Calculated properties

Q: What does DFT-HSE06 give for calcium thioaluminate (space group Pnma)?
A: The theoretical Eg is 3.89 eV.
In experiments on CaAl2S4 (Fddd), the band gap is 4.63 eV (single crystal, 300 K, optical energy gap).

Task: estimate the DFT-HSE06 result for SnMgRb2O4 (space group I-4).
Answer: theoretical Eg 4.36 eV

Q: What does r2SCANh give for GeAs (space group C2/m)?
A: The theoretical Eg is 1.55 eV.
Experiment gives GeAs (monoclinic layered, C2/m) a band gap of 0.8 eV (single crystal, 77 K, scanning tunnelling spectroscopy).

Task: estimate the DFT-HSE06 result for BeNiF6 (space group Pbca).
Answer: theoretical Eg 3.84 eV

Task: estimate the DFT-r2SCAN result for Al2TiHf (space group I4/mmm).
Answer: theoretical Eg 0.00 eV

Task: estimate the G0W0 with spin-orbit coupling result for SnLiAsTe (space group I212121).
Answer: theoretical Eg 1.63 eV

Q: What does HSEsol give for HfMgSr2O5 (space group Ima2)?
A: The theoretical Eg is 5.20 eV.

Q: What does DFT-r2SCAN give for Sn2ZnCo3 (space group P-6m2)?
A: The theoretical Eg is 0.00 eV.

Task: estimate the DFT-HSE06 result for Nd6O7Se2 (space group P2/m) (remark: 4f levels left out).
Answer: theoretical Eg 2.74 eV

Q: What does DD-r2SCANH with spin-orbit coupling give for ZnHg2MgSe4 (space group I-4)?
A: The theoretical Eg is 1.46 eV.

Q: What does r2SCANh give for NiBiKTeO6 (space group Pc)?
A: The theoretical Eg is 3.63 eV.

Q: What does DFT-r2SCAN give for Ca7AgGe7(PF6)F42 (space group R3)?
A: The theoretical Eg is 3.58 eV.

Task: estimate the DD-r2SCANH with spin-orbit coupling result for TlNa5O4 (space group Pbca).
Answer: theoretical Eg 3.85 eV

Q: What does DFT-HSE06 give for BeCd4S5 (space group I-4)?
A: The theoretical Eg is 2.59 eV.

Task: estimate the DFT-HSE06 result for In2TeSe2 (space group I41md).
Answer: theoretical Eg 2.20 eV

Task: estimate the DFT-HSE06 result for Sc2La3Si3O9N3 (space group R-3c).
Answer: theoretical Eg 2.64 eV

Q: What does r2SCAN+rVV10 give for InMg2PN4 (space group I-42m)?
A: The theoretical Eg is 2.10 eV.

Q: What does DFT-r2SCAN give for RbAlTaO3F3 (space group Ima2)?
A: The theoretical Eg is 5.38 eV.

Q: What does DFT-HSE06 give for Al2Hg2Li4SiS9 (space group C2)?
A: The theoretical Eg is 3.04 eV.

Task: estimate the DFT-HSE06 result for cubic europium difluoride.
Answer: theoretical Eg 2.60 eV

Q: What does DFT-HSE06 give for Ba3Si4Se (space group Pnma)?
A: The theoretical Eg is 1.90 eV.

Task: estimate the DFT (LDA) result for Al3OsNb2 (space group P63/mmc).
Answer: theoretical Eg 0.00 eV

Task: estimate the DFT-r2SCAN result for CaAs2O6 (space group C2/c).
Answer: theoretical Eg 3.98 eV

Task: estimate the DFT-HSE06 result for Zr7GdO15F (space group Cm).
Answer: theoretical Eg 5.73 eV